Within PBEsol, WOs$_{2}$Ga (space group P4/mmm) is found to have a density of states N(E) averaged over approximately E$_{F}$ ± 0.2 eV of 0.518 states/eV per atom, an average v$_{F}$ of 5.874 10⁵ m/s, a G$_{H}$ of 120.5 GPa, a Hill Young's modulus E$_{H}$ of 320.4 GPa, an elastic stiffness constant C$_{11}$ of 442.0 GPa and an elastic stiffness constant C$_{12}$ of 216.9 GPa.
Within HSE06, NiAs-type PdTe (sheared by +3.38% between the [1$\bar{1}$00] and [0001] axes) is found to have a density of states N(E) averaged over approximately E$_{F}$ ± 0.2 eV of 0.358 states/eV per atom and an average v$_{F}$ of 7.178 10⁵ m/s.
Au$_{2}$CdZn (space group P4/mmm) (initial space group Cmmm) was studied in PBEsol, where its density of states N(E) averaged over approximately E$_{F}$ ± 0.2 eV equals 0.231 states/eV per atom.
MgRuIn (space group Amm2) was studied in vdW-DF3-opt1, where its density of states N(E) averaged over approximately E$_{F}$ ± 0.2 eV equals 0.415 states/eV per atom.
Zn$_{5}$S$_{2}$Se$_{2}$Te (space group C2/m) was studied in HSE06, where its density of states N(E) averaged over approximately E$_{F}$ ± 0.2 eV equals 0.081 states/eV per atom.
Within r2SCAN, Ti4PdCu (space group Cmmm) is found to have a density of states N(E) averaged over approximately E$_{F}$ ± 0.2 eV of 0.598 states/eV per atom and a ΔE relative to P4/mmm of 1.73 meV/atom.
BaBiF$_{6}$ (space group R$\bar{3}$m) was studied in PBEsol+D3, where its density of states N(E) averaged over approximately E$_{F}$ ± 0.2 eV equals 0.452 states/eV per atom.
Within HSE06+D3(BJ), CrIrTe (space group Cmcm) (at 2 GPa) is found to have a density of states N(E) averaged over approximately E$_{F}$ ± 0.2 eV of 0.236 states/eV per atom.
Within HISS, Mn$_{2}$SnGe (space group I4mm) (under biaxial strain of +2% in the (001) plane) (remark: doubtful: the cells may be in different spin or electronic states, so their differences needn't come from the stated change) is found to have a density of states N(E) averaged over approximately E$_{F}$ ± 0.2 eV of 0.147 states/eV per atom, a strain-induced change in total energy of -23.86 meV/atom and an average in-plane normal stress (+ tensile, − compressive) of 2.311 GPa.
Within r2SCAN, AlB2-type CrB$_{2}$ ((0001) in-plane biaxial strain of +2%, no out-of-plane cell relaxation) is found to have a density of states N(E) averaged over approximately E$_{F}$ ± 0.2 eV of 0.308 states/eV per atom, an average v$_{F}$ of 4.558 10⁵ m/s, a spin polarization near E$_{F}$ of 44.67 % and a maximum site-projected spin moment of 2.151 Bohr magnetons. Experimentally, unstrained CrB2 (hexagonal C32 (AlB2-type), P6/mmm) has an ordered moment of 0.5 μB (single crystal, for Cr, neutron scattering).
MoCr4Al (space group F-43m) (-0.75% uniaxial strain along [110]) was studied in LDA, where its density of states N(E) averaged over approximately E$_{F}$ ± 0.2 eV equals 0.649 states/eV per atom.
NbCoCu$_{4}$ (space group F$\bar{4}$3m) (under biaxial strain of +1.5% in the (001) plane) was studied in r2SCAN (remark: doubtful: the average over energy may be far from the value at the Fermi level itself, and can even change the other way), where its density of states N(E) averaged over approximately E$_{F}$ ± 0.2 eV equals 0.376 states/eV per atom.
HfAuZn$_{4}$ (space group P6/mmm) (uniaxial strain ε = -0.8% along [0001]) was studied in OFR2, where its density of states N(E) averaged over approximately E$_{F}$ ± 0.2 eV equals 0.345 states/eV per atom.
Within r2SCAN, Ag$_{2}$Te$_{3}$ (space group Immm) is found to have a density of states N(E) averaged over approximately E$_{F}$ ± 0.2 eV of 0.259 states/eV per atom.
TiNb$_{3}$Co$_{2}$Si$_{4}$ (space group C2) was studied in r2SCAN, where its density of states N(E) averaged over approximately E$_{F}$ ± 0.2 eV equals 0.688 states/eV per atom, its G$_{H}$ equals 131.2 GPa, its Hill Young's modulus E$_{H}$ equals 326.1 GPa, its ν (Hill average) equals 0.242, its v$_{L}$ (polycrystal) equals 7.627 km/s and its transverse wave speed c$_{T}$ in a polycrystalline solid equals 4.448 km/s.
TaMoNiAl (space group F$\bar{4}$3m) was studied in PBEsol, where its density of states N(E) averaged over approximately E$_{F}$ ± 0.2 eV equals 0.499 states/eV per atom, its average v$_{F}$ equals 2.408 10⁵ m/s, its G$_{H}$ equals 71.85 GPa, its Hill Young's modulus E$_{H}$ equals 192.4 GPa, its elastic stiffness constant C$_{11}$ equals 289.8 GPa and its elastic stiffness constant C$_{12}$ equals 153.9 GPa.
SrMg$_{4}$Ge$_{3}$ (space group P4/mmm) was studied in SCAN+rVV10, where its density of states N(E) averaged over approximately E$_{F}$ ± 0.2 eV equals 0.131 states/eV per atom.
Within BEEF-vdW, FeCr2SnO6 (space group R3) is found to have a density of states N(E) averaged over approximately E$_{F}$ ± 0.2 eV of 0.503 states/eV per atom, a spin polarization near E$_{F}$ of 100 % and a maximum site-projected spin moment of 3.559 Bohr magnetons.
Mg$_{2}$Ta$_{2}$Sc (space group I4/mmm) was studied in MS2, where its density of states N(E) averaged over approximately E$_{F}$ ± 0.2 eV equals 0.663 states/eV per atom.
Within TM, Hf2ReS5Te (space group Cm) (remark: doubtful: the average over energy may be far from the value at the Fermi level itself, and can even change the other way) is found to have a density of states N(E) averaged over approximately E$_{F}$ ± 0.2 eV of 0.412 states/eV per atom.
Within r2SCAN, La$_{2}$Pd$_{4}$Pt$_{2}$Al (space group C2/m) is found to have a density of states N(E) averaged over approximately E$_{F}$ ± 0.2 eV of 0.345 states/eV per atom.
InGa$_{2}$AlP$_{2}$N$_{2}$ (space group P2) (uniaxial strain ε = -2% along [010]) was studied in AM05, where its density of states N(E) averaged over approximately E$_{F}$ ± 0.2 eV equals 0.055 states/eV per atom.
TaMoPt4 (space group Pmmm) was studied in PBEsol, where its density of states N(E) averaged over approximately E$_{F}$ ± 0.2 eV equals 0.577 states/eV per atom.
Within optB88-vdW, TiPdAl (space group P6$_{3}$/mmc) is found to have a density of states N(E) averaged over approximately E$_{F}$ ± 0.2 eV of 0.728 states/eV per atom.
MoZn$_{4}$Cd$_{2}$ (space group I4/mmm) was studied in PBEsol+SOC (remark: doubtful: the average over energy may be far from the value at the Fermi level itself, and can even change the other way), where its density of states N(E) averaged over approximately E$_{F}$ ± 0.2 eV equals 0.723 states/eV per atom.
Within LDA, Na$_{2}$IrF$_{6}$ (space group P$\bar{3}$1m) is found to have a density of states N(E) averaged over approximately E$_{F}$ ± 0.2 eV of 0.840 states/eV per atom, a spin polarization near E$_{F}$ of -87.25 % and a maximum site-projected spin moment of 0.582 Bohr magnetons.
Within r2SCAN, Hf$_{2}$MoC$_{2}$N (space group Imm2) is found to have a density of states N(E) averaged over approximately E$_{F}$ ± 0.2 eV of 0.354 states/eV per atom.
Within GAM, Pb$_{2}$CSn (space group Ama2) (under biaxial strain of +1% in the (001) plane) is found to have a density of states N(E) averaged over approximately E$_{F}$ ± 0.2 eV of 0.329 states/eV per atom.
Sc$_{2}$CoGaGe (space group C2/m) was studied in SG4, where its density of states N(E) averaged over approximately E$_{F}$ ± 0.2 eV equals 0.681 states/eV per atom.
NbWMoSe$_{6}$ (space group Cm) was studied in rev-vdW-DF2, where its density of states N(E) averaged over approximately E$_{F}$ ± 0.2 eV equals 0.417 states/eV per atom.
Within r2SCAN+rVV10, Pt5SnP (space group P4/mmm) is found to have a density of states N(E) averaged over approximately E$_{F}$ ± 0.2 eV of 0.339 states/eV per atom.
MnNi$_{5}$Al$_{4}$ (space group P4/mmm) was studied in r2SCAN, where its density of states N(E) averaged over approximately E$_{F}$ ± 0.2 eV equals 0.448 states/eV per atom, its spin polarization near E$_{F}$ equals -15.67 % and its maximum site-projected spin moment equals 3.630 Bohr magnetons.